At the HSE06 level, tin telluride (R3m) shows an average volume per atom of 33 Å3/atom. In the lab, SnTe (Fm-3m) shows a volume of 31.11 Å³/atom (diffraction).

At the PET-OMat-S (machine-learned potential) level, Ta3Mn3Ir3Al2Tl (Imm2) ((001) in-plane biaxial strain of -0.75%) shows an average volume per atom of 15 Å3/atom.

At the HSE06 level, ScAu5 (P-62m) shows an average volume per atom of 18 Å3/atom.

At the SOGGA level, CaPdAgZn (R3m) shows an average volume per atom of 20 Å3/atom.